At the PBE level, ZnGeN2 (R3m) (remark: without LO-TO splitting) shows a highest phonon wavenumber at q = 0 (without LO–TO splitting) of 723 cm-1. In experiments on ZnGeN2 (Pna21), the highest zone-centre phonon is 785.9 cm⁻¹ (single crystal, polarized micro-Raman).